DFT results

With PBEsol, we obtain for SnSiO4 [P2] a mass density of 3.927 g/cm³, a mean NN distance of 1.714 Å, an a of 5.751 Å, a b-axis length of 4.994 Å, a length of lattice vector c of 9.314 Å and a lattice angle β of the conventional cell of 91.69 °.

With PET-OMAD-S (machine-learned potential), we obtain for a (11-20)-oriented surface of Cd4CsAs3 [R-3m] (6.7 Å film) an E_surf of 0.4 J/m2.

With MACE-MPA-0 (machine-learned potential), we obtain for Sn2AuCoHf2 [R3m] (remark: without LO-TO splitting) a highest phonon wavenumber at q = 0 (without LO–TO splitting) of 227 cm⁻¹.

Calculations on a N substitutional on O (N_O) (next to 2 Ta) in NbTaO5 [Pm] (1 in 20) with r2SCAN yield an energy of substitution of 5.3 eV.

Calculations on a sheet of SnZnSe2 [R3m] (1 layer) with PBE+D3 (remark: doubtful) yield a conduction band minimum below the vacuum level of 4.9 eV.

Calculations on AlGaTi2 [Pmmm] with PBEsol yield a density of states N(E) averaged over approximately EF ± 0.4 eV of 0.825 states/eV per atom.

With PBEsol, we obtain for the (100) surface of InAlN2 [Pmn21] (4.9 Å film) an E_surf of 1.8 J/m2.

With LDA, we obtain for a sheet of Pt3Se4S2 [R3] (2 layers) (remark: doubtful) a valence band maximum below the vacuum level of 4.8 eV.

Calculations on a (110) slab of indium monoantimonide (InSb) (about 9 Å thick, with N for the outermost Sb) with PBEsol yield a work function Φ of 4.6 eV.

With SCAN, we obtain for CoMn [P4/mmm] a density of states N(E) averaged over approximately EF ± 0.4 eV of 1.105 states/eV per atom, a spin polarization around the Fermi energy of 10.39 % and a maximum local spin moment of 1.243 Bohr magnetons.

With PBE, we obtain for a (11-20)-oriented surface of AlScN2 [R-3m] (6.1 Å film) an E_surf of 2.3 J/m2.

Calculations on Cd6TeS3Se2 [Cm] with PBE+D3(BJ) yield a mixing energy relative to Cd3S2Se and Cd3Te2Se in the Cm structure of 9.367 meV/atom.

Calculations on Ag3O4 [P21/c] with PBEsol yield an a of 3.611 Å, a b-axis length of 9.169 Å, a length of lattice vector c of 5.621 Å and a lattice angle β of the conventional cell of 104.6 °. In the lab, it shows a = 3.579, b = 9.208, c = 5.677 Å (X-ray diffraction, on the paper's own axes).

Calculations on a (110) film of TiO2 (about 12 Å thick, with S for the outermost O) with PBEsol yield a work function Φ of 5.0 eV.

With PBE, we obtain for magnesium germanium nitride (MgGeN2) [P3m1] an elastic stiffness c44 of 54.70 GPa.

Calculations on a Ge substitutional on N (Ge_N) (next to 4 Ga) in AlGa2N3 [I-4m2] (1 in 15) with PBE yield a computed maximum gap around the Fermi energy of 1.022 eV and a computed energy of the lowest unoccupied state relative to the highest occupied state of 0.000 eV. Experiment gives AlGa2N3 (alloy, P63mc) a band gap of 4.09 eV (film, photoluminescence peak).